Computed values

Formula	Space group	Functional	Result	observed
monoclinic Nb2W3Mo2	C2/m	LDA	lattice parameter a 9.966 Å; unit cell dimension b 3.146 Å; lattice constant c 7.060 Å; crystal density 14.09 g/cm3; mean nearest-neighbour (NN) spacing 2.713 Å; conventional-cell β 98.25 deg	-
rock salt CaSe	Fm-3m	r2SCAN	lattice parameter a 5.943 Å; crystal density 3.766 g/cm3; mean nearest-neighbour (NN) spacing 2.972 Å; average bond length from Ca to its 6 closest atoms 2.972 Å	a = 5.924 Å, density = 3.82 g/cm³